First-principles data

Fe₅Pt₄Ni in P4/mmm was studied in EAM (force field), where its polycrystalline shear modulus in the Voigt-Reuss-Hill approximation equals 52.76 GPa, its VRH Young's modulus equals 145.1 GPa, its elastic stiffness coefficient c11 equals 291.5 GPa, its elastic stiffness coefficient c12 equals 135.8 GPa, its elastic stiffness coefficient c13 equals 181.6 GPa and its elastic stiffness coefficient c33 equals 194.3 GPa. PdCu₂Sn₄ in R3̄m was studied in r2SCAN-L, where its density of electronic states g(E) within roughly 0.2 eV on either side of the Fermi level equals 0.372 states/eV per atom. Within DFT-PBEsol, Ta₅Co in P4/mmm is found to have an elastic stiffness coefficient c33 of 285.7 GPa, an elastic stiffness coefficient c44 of 58.70 GPa, a ν_VRH of 0.391, a polycrystalline longitudinal sound velocity of 4.197 km s⁻¹, an isotropic aggregate V_S of 1.775 km s⁻¹ and an elastic Debye temperature θ_D of 235.3 K. Within DFT-r2SCAN, Mg₃CdPbSeTe₄ in Cm is found to have a static dielectric constant ε_0 of 9.0. Within AM05, LuPt2Ge2 in I4/mmm is found to have a calculated E_gap of 0.00 eV. Within DFT-r2SCAN, Cs₂UO₂Cl₄ in C2/m (+0.75% isotropic strain within the (001) plane) is found to have a V/N of 29.9 Å^3/atom. Experimentally, unstrained Cs2UO2Cl4 (C2/m) has a volume of 28.39 Å³/atom (20 K, diffraction). AgHg₂InSe₂S₂ in P1 was studied in DFT-HSE06, where its calculated E_gap equals 0.67 eV. Fe₂YO in Imma (under uniaxial strain of -1.5% in the [010] direction) was studied in DFT-r2SCAN, where its net magnetic moment μ equals 0.05 μB/atom. Within DFT (LDA), tetragonal MoGe₂ is found to have an elastic stiffness coefficient c13 of 89.21 GPa, an elastic stiffness coefficient c33 of 376.9 GPa, an elastic stiffness coefficient c44 of 155.3 GPa, a ν_VRH of 0.185, a polycrystalline longitudinal sound velocity of 6.430 km s⁻¹ and an isotropic aggregate V_S of 3.995 km s⁻¹. Within DFT-r2SCAN, ZnN₆ in C2 (-1% isotropic strain within the (001) plane) (remark: doubtful) is found to have a m_e* of 1.31 m_0. Hf₂ZrCo in Cmc2₁ (under uniaxial strain of -0.8% in the [100] direction) was studied in HISS, where its calculated E_gap equals 0.00 eV. In₃BP₄ in Imm2 (-2.4% isotropic strain within the (001) plane) was studied in PET-MAD-S 1.6 (machine-learned potential), where its total energy per atom referenced to zero strain equals 5.925 meV atom⁻¹ and its ⟨σ_∥⟩ (tension positive) equals -1.784 GPa. Cs₄Ca₄AsPSb₂ in Aem2 was studied in PET-OMat-S+D3(BJ) (machine-learned potential), where its V/N equals 38.5 Å^3/atom. Sr₃Rh₇Cu₂ in R3̄m was studied in DFT-HSE06, where its calculated E_gap equals 0.00 eV. Pb₂FeTaO₆ in P4/mmm (-3.6% biaxial strain parallel to (110), zero out-of-plane strain) was studied in OFR2 (remark: not the ground state; doubtful), where its reflectivity R(λ = 589 nm) equals 20.13 %, its refractive index at a wavelength of 589 nm equals 2.610, its imaginary part of the refractive index at 589 nm equals 0.198, its refractive index at a wavelength of 193 nm equals 2.059 and its imaginary part of the refractive index at 193 nm equals 1.900. W2TiS5Te in Cm was studied in PET-MAD-S 1.6+D3(BJ) (machine-learned potential), where its bulk modulus equals 42 GPa. La3Ru2Sn3 in C2/m was studied in DFT-PBEsol, where its V/N equals 25.0 Å^3/atom. Within PET-OMAD-S (machine-learned potential), Hf2MoAs6 in C222 (remark: without LO-TO splitting) is found to have a highest optical phonon frequency at Γ of 215 cm⁻¹. Co₃Ni in R3̄m was studied in MACE-MPA-0 (machine-learned potential), where its lowest ω_opt(Γ) (< 0 if imaginary) equals 101.5 cm⁻¹. Within TM, HfTiRuCo in P4mm is found to have a density of electronic states g(E) within roughly 0.2 eV on either side of the Fermi level of 0.750 states/eV per atom and an average band velocity magnitude at E_F of 3.056 10⁵ m/s. Within rev-vdW-DF2, a 2D sheet of TaS₂ is found to have a lowest ω_opt(Γ) (< 0 if imaginary) of 221.0 cm⁻¹. PuPd in Pnma was studied in BEEF-vdW, where its density of electronic states g(E) within roughly 0.2 eV on either side of the Fermi level equals 3.619 states/eV per atom, its spin polarization near the Fermi level equals 90.01 % and its maximum site-projected spin moment equals 5.422 μ_B. RbNa₂Cu₃P₂ in R3̄m was studied in PBEsol+D3(BJ), where its enthalpy of formation equals -0.30 eV/atom. Within PET-OMat-S (machine-learned potential), Cd₄TaNbO₉ in P3c1 is found to have a lowest ω_opt(Γ) (< 0 if imaginary) of 42.57 cm⁻¹. Ti3Cu in Pm-3m was studied in vdW-DF-cx, where its V/N equals 15.1 Å^3/atom. Experimentally, Ti3Cu (P4/mmm) has a volume of 15.53 Å³/atom (diffraction). Within mBEEF, Sc₃O in R3̄c is found to have a density of electronic states g(E) within roughly 0.2 eV on either side of the Fermi level of 1.043 states/eV per atom. Within DFT-r2SCAN, Cu₂ZnGeSTe₃ in Amm2 is found to have a V/N of 25.0 Å^3/atom. Hf₆VSb₂ in P6̄2m was studied in MACE-MPA-0 (machine-learned potential), where its lowest ω_opt(Γ) (< 0 if imaginary) equals 61.37 cm⁻¹. Within BEEF-vdW, WMoPt₂ in Cmmm is found to have a density of electronic states g(E) within roughly 0.2 eV on either side of the Fermi level of 0.862 states/eV per atom, an average band velocity magnitude at E_F of 3.706 10⁵ m/s, a polycrystalline shear modulus in the Voigt-Reuss-Hill approximation of 140.4 GPa, a VRH Young's modulus of 358.9 GPa, a ν_VRH of 0.279 and a polycrystalline longitudinal sound velocity of 5.070 km s⁻¹. Sc₄C₃ in I4̄3d (+0.5% isotropic strain within the (001) plane) was studied in DFT-r2SCAN, where its calculated E_gap equals 0.59 eV. Within DFT (LDA), In₄PSb₃ in R3m (remark: doubtful: it includes the strain energy of another functional's geometry) is found to have an enthalpy of formation of -0.07 eV/atom. Fe₂Sn in P3̄m1 was studied in DFT (LDA), where its V/N equals 13.7 Å^3/atom. Measurements on Fe2Sn (P63/mmc) find a volume of 13.45 Å³/atom (diffraction).